Computed values

crystal  symmetry  theory  result  observed
HfZr₅N₄  C2/m, no. 12  r²SCAN  density 7.93 g/cc; energy relative to the most stable decomposition products 52 meV per atom; cohesion energy 6.96 eV atom⁻¹; N(E_F) 0.48 per eV per atom  -
RaGe₆N₈  Imm2, no. 44  r²SCAN  density 6.11 g/cc; energy relative to the most stable decomposition products -46 meV per atom; cohesion energy 4.55 eV atom⁻¹  -
Cu₂HgSiSeS₃  Cm, no. 8  r²SCAN  phonon thermal conductivity κ_ph in the direction where it is highest, from the Boltzmann equation with r2SCAN at 300 K 1.57 W m⁻¹ K⁻¹  -
Na₂ZnSe₂  Ibam, no. 72  HSE  calculated band gap 2.9 eV  band gap 2.9 eV (powder, diffuse reflectance)